According to PBEsol, GaAlN2 (R3m) has a cell volume per atom of 10.9 Å³/atom.
According to PBEsol, InAlGe (P63/mmc) has a cell volume per atom of 21.8 Å³/atom.
At the PBEsol level, MgZnO2 (R3m) (+1.6% biaxial strain in the (0001) plane) shows a cell volume per atom of 12.1 Å³/atom.
According to CHGNet 0.3.0 (machine-learned potential), EuZn$_{2}$Ge$_{2}$ (P4/nmm) has a cell volume per atom of 20.1 Å³/atom.
At the PBE level, Tb$_{2}$NiGa$_{12}$ (P4/nbm) shows a cell volume per atom of 18.6 Å³/atom.
According to revPBE+D3(BJ), B2 LiAg has a cell volume per atom of 13.9 Å³/atom. When it is measured, the volume is 15.90 Å³/atom (diffraction).
According to r2SCAN+D3(BJ), InB3N2As2 (Imm2) has a cell volume per atom of 15.7 Å³/atom.
At the PBEsol level, Heusler Co$_{2}$MnGa (Fm-3m) (P = 12 GPa) shows a cell volume per atom of 10.6 Å³/atom.
At the PET-OMat-S (machine-learned potential) level, ScInN2 (P-6m2) (+2.4% uniaxial strain along [0001]) shows a cell volume per atom of 14.6 Å³/atom.
According to PET-OMAD-S (machine-learned potential), Ge$_{3}$Si$_{2}$ (R-3m) ((0001) in-plane biaxial strain of +1.2%) has a cell volume per atom of 21.9 Å³/atom.
According to PBE+D3, GaAlAs2 (Pmc21) has a cell volume per atom of 23.2 Å³/atom.
At the MACE-MPA-0 (machine-learned potential) level, TaNbS5 (I4mm) shows a cell volume per atom of 35.1 Å³/atom.